Crystal, Symmetry, System, Functional, Remark, Result, experimental value
Li2CuAlSiS5, C2221, -, HSE06 hybrid DFT, -, volume 19 Å³ per atom, -
Bi2GeTeO8, P2/c, -, r2SCAN meta-GGA, -, density 8.41 g/cm³; energy above competing phases 26 meV/atom; cohesive energy 4.16 eV/atom, -
AlCo4Fe6Mn, Pmm2, -, r2SCAN meta-GGA, -, theoretical band gap 0.0 eV, -
Sn4As3, R-3m, -, r2SCAN+rVV10, -, bulk modulus 55 GPa, -
Nb, Pnma, -, r2SCAN meta-GGA, -, density 8.53 g/cm³; energy above competing phases 30 meV/atom; cohesive energy 6.40 eV/atom; states at Fermi level 1.20 per eV per atom, "Nb (Im-3m): density 8.57 g/cm³ (at STP), cohesive energy 175.2 kcal/mol (298 K)"
InMn3B, Pm-3m, -, r2SCAN meta-GGA, -, net moment 2.0 μB per atom, -
BaMgSbCl, R-3m, -, HSE06 hybrid DFT, -, theoretical band gap 2.0 eV, -
Ga2Mo3O12, Ia-3d, -, r2SCAN+U, -, volume 15 Å³ per atom, -
SnTiBa3S7, P63, -, HSE06 hybrid DFT, -, theoretical least direct gap 1.35 eV, -
Be3CdSe4, I-42m, (102) face, r2SCAN+rVV10, -, ionization potential 6.2 eV, -
VLa6O12, R-3, -, r2SCAN meta-GGA, -, largest atomic moment 0.09 μB; magnetisation 0.04 T; size of the spin polarisation at Fermi level 97 %; lead of parallel spins over the best other order 36 meV per magnetic atom, -
Pt3Al, P4/mbm, (101) surface, r2SCAN meta-GGA, -, adsorption energy of whole H2O in r2SCAN -0.74 eV, -
InSiS, R-3m, (0001) face, r2SCAN+rVV10, -, surface energy 0.1 J/m², -
CoLaSb2, P4/nmm, -, r2SCAN meta-GGA, -, largest atomic moment 1.46 μB; magnetisation 0.00 T; size of the spin polarisation at Fermi level 0.00 %; lead of parallel spins over the best other order -23 meV per magnetic atom, -
CdNi4Hf, F-43m, -, r2SCAN meta-GGA, -, net moment 0.0 μB per atom, -
Au2Ti2N, P-3m1, -, r2SCAN meta-GGA, the magnetic order is undecided, largest atomic moment 0.06 μB; magnetisation 0.04 T; size of the spin polarisation at Fermi level 7 %; lead of parallel spins over the best other order 0.0 meV per magnetic atom, -
Ba8As3Te3, R3, (21-31) face, r2SCAN meta-GGA, "on the first side of (21−31), N next to Ba, H to As and Ba", barrier to splitting adsorbed NH3 in r2SCAN 0.71 eV; transition-state energy for splitting NH3 in r2SCAN -0.03 eV; energy of NH3's fragments side by side in r2SCAN -0.51 eV, -
Pb2Zr3C2, R-3m, (0001) face, r2SCAN meta-GGA, -, work function 4.9 eV, -
Al2Sc4N3, P-3m1, -, r2SCAN meta-GGA, -, density 3.58 g/cm³; energy above competing phases 128 meV/atom; cohesive energy 5.69 eV/atom; states at Fermi level 0.37 per eV per atom, -
MgSiAs2, Pna21, -, LAK, -, net moment 0.0 μB per atom, -
4H-SiC, P63mc, "ion: Ni, by: interstitial, charge: 0, directions: 1", "r2SCAN (on a learned potential's structures, which DFT didn't relax again where its forces were small, with any size correction from that potential's own relaxations)", -, migration barrier for interstitial Ni in a neutral cell along the easiest path 1.78 eV, -
Gd2Ge2O7, P1, -, r2SCAN meta-GGA, -, volume 13 Å³ per atom, volume 13.02 Å³/atom (diffraction)
Ti2Zr3Si3, P63/mcm, (10-11) face, r2SCAN meta-GGA, -, work function 3.4 eV, -
Ba2Bi2O5, Pbam, -, r2SCAN meta-GGA, -, net moment 0.0 μB per atom, -